{"formula": "NiCa5Sr3", "sg": "#156", "xc": "r²SCAN", "ΔHf [eV atom⁻¹]": 0.00}
{"formula": "Os3Zr5C", "sg": "#129", "xc": "r²SCAN", "E_compound − E_competing phases [meV per atom]": 25}
{"formula": "UNi", "sg": "Fd-3m", "xc": "r²SCAN", "volume [Å³/atom]": 15.6}
{"formula": "NaScC2O6", "sg": "#148", "xc": "HSE06", "calculated lowest direct bandgap [eV]": 6.28}
{"formula": "MgNaSb", "sg": "#166", "xc": "optB86b-vdW", "calculated energy band gap [eV]": 1.26}
{"formula": "Bi2Ge2S5", "sg": "#164", "xc": "PBE", "calculated density [g/cc]": 5.23, "E_compound − E_competing phases [meV per atom]": 37, "atomization energy per atom [eV atom⁻¹]": 3.37}
{"formula": "Cs2Hg3Se4", "sg": "Ibam", "xc": "PBE", "volume [Å³/atom]": 34.8}
{"formula": "Ta2Nb3As2P3", "sg": "P63/mmc", "xc": "r²SCAN", "calculated density [g/cc]": 8.88, "E_compound − E_competing phases [meV per atom]": 33, "atomization energy per atom [eV atom⁻¹]": 6.03, "density of states at the Fermi energy [per eV per atom]": 0.27}
{"formula": "InZnGd", "sg": "#186", "xc": "PBE", "ΔHf [eV atom⁻¹]": -0.48}
{"formula": "HfHgCu2Te4", "sg": "#111", "xc": "HSEsol", "total magnetic moment per atom [μB per atom]": 0.00}
{"formula": "CaSr3Si8", "sg": "#155", "xc": "r²SCAN", "ΔHf [eV atom⁻¹]": -0.41}
{"formula": "perovskite-type Rh3YB(111) surface", "sg": "#221", "xc": "r²SCAN", "E_surf [J/m²]": 2.21}
{"formula": "Nb3Ba2RbO10", "sg": "#1", "xc": "HSE06", "calculated lowest direct bandgap [eV]": 3.82}
{"formula": "Cs2RbK3Sb2", "sg": "P-4m2", "xc": "r²SCAN", "total magnetic moment per atom [μB per atom]": 0.00}
{"formula": "Sc2CdO4", "sg": "#227", "xc": "PBE", "ΔHf [eV atom⁻¹]": -2.83}
{"formula": "Ni5H", "sg": "#87", "xc": "r²SCAN", "frozen-geometry energy gain of ferromagnetic over antiparallel order [meV per magnetic atom]": 50.9, "shift in FM stabilisation energy relative to antiparallel order for each 1% of volume expansion [meV per magnetic atom]": 0.57, "relative volume excess of the ferromagnetic state over the antiparallel spin state [%]": 0.39, "ratio of local moment magnitudes in the ferromagnetic state to those in the antiferromagnetic state": 1.69}
{"formula": "KSbS2", "sg": "#33", "xc": "HSE06+D3", "total magnetic moment per atom [μB per atom]": 0.00}
{"formula": "Mg3TeO6", "sg": "R3", "xc": "HSE06", "calculated energy band gap [eV]": 5.09}
{"formula": "Cs2LiVF6", "sg": "P-3m1", "xc": "r2SCAN+U", "remark": "the magnetic order is undecided", "total magnetic moment per atom [μB per atom]": 0.20}
{"formula": "Al3B2P5O20", "sg": "#82", "xc": "DD-r2SCANH", "calculated energy band gap [eV]": 10.83}
{"formula": "L12 NiPt3", "sg": "Pm-3m", "xc": "r²SCAN", "largest atomic magnetic moment [Bohr magnetons]": 1.08, "μ_0M_s [T]": 0.00, "absolute value of the spin polarization at EF [%]": 0.0, "magnetic energy difference ΔE = E_other − EFM (lowest-energy other order) [meV per magnetic atom]": -24}
{"formula": "Ga3NiMn", "sg": "#156", "case": "transition: Curie", "xc": "PBE linear response, Monte Carlo", "Curie temperature from linear response [K]": 413}
{"formula": "ZnAgMgLa", "sg": "#216", "xc": "r²SCAN", "volume [Å³/atom]": 22.8}
{"formula": "Be2CoV", "sg": "#139", "case": "no spin", "xc": "r²SCAN", "calculated density [g/cc]": 5.56, "atomization energy per atom [eV atom⁻¹]": 4.28, "density of states at the Fermi energy [per eV per atom]": 1.19}
{"formula": "AuVF6", "sg": "P2/m", "xc": "r2SCAN+U", "largest atomic magnetic moment [Bohr magnetons]": 0.80, "μ_0M_s [T]": 0.00, "magnetic energy difference ΔE = E_other − EFM (lowest-energy other order) [meV per magnetic atom]": -56}
{"formula": "MgPH2Br", "sg": "I212121", "xc": "r²SCAN", "total magnetic moment per atom [μB per atom]": 0.00}
{"formula": "Mn2CoRb2S4", "sg": "#21", "xc": "r²SCAN", "calculated density [g/cc]": 3.65, "E_compound − E_competing phases [meV per atom]": 24, "atomization energy per atom [eV atom⁻¹]": 3.85}
{"formula": "ThMnCuGe2", "sg": "P42/mmc", "case": "transition: Curie", "xc": "PBE linear response, Monte Carlo", "Curie temperature from linear response [K]": 551}
{"formula": "MnNa2O3", "sg": "#12", "xc": "PBE", "ΔHf [eV atom⁻¹]": -1.72}
{"formula": "Li4PbO4", "sg": "C2/c", "experiment": "Li4PbO4 (Cmcm): volume = 10.99 Å³/atom (diffraction)", "xc": "r²SCAN", "volume [Å³/atom]": 10.3}
{"formula": "Rb2CuMnCl6", "sg": "P4/mbm", "xc": "r2SCAN+rVV10", "remark": "the magnetic order is undecided", "largest atomic magnetic moment [Bohr magnetons]": 4.24, "μ_0M_s [T]": 0.19, "absolute value of the spin polarization at EF [%]": 100, "magnetic energy difference ΔE = E_other − EFM (lowest-energy other order) [meV per magnetic atom]": 2.9}
{"formula": "TiPa2O6", "sg": "#15", "xc": "r²SCAN", "calculated density [g/cc]": 8.87, "E_compound − E_competing phases [meV per atom]": 9, "atomization energy per atom [eV atom⁻¹]": 7.50, "density of states at the Fermi energy [per eV per atom]": 0.28}